intermetallic PmPd4Hg (space group F-43m) / DFT-r2SCAN (remark: 4f levels left out) / calculated E_gap 0.0 eV
AlHgAsTe (space group Pmm2) / r2SCANh / calculated E_gap 1.1 eV
ZnSiAs2 (space group P-4m2) / G0W0 with spin-orbit coupling / calculated E_gap 0.9 eV [expt.: ZnSiAs2 (I-42d): band gap 1.7 eV]
ScYH2O2 (space group I-42d) / an optimally tuned hybrid with spin-orbit coupling / calculated E_gap 5.6 eV
NaCdAs (space group Pbca) / HSEsol / calculated E_gap 0.1 eV
MoBO3 (space group P63/m) / DFT-HSE06 / calculated E_gap 3.3 eV
Nb3Sb2Te5 (space group I-43m) / DFT-HSE06 / calculated E_gap 1.3 eV
lithium vanadium sulfide (LiVS2) (space group P63/mmc) / DFT-HSE06 / calculated E_gap 1.6 eV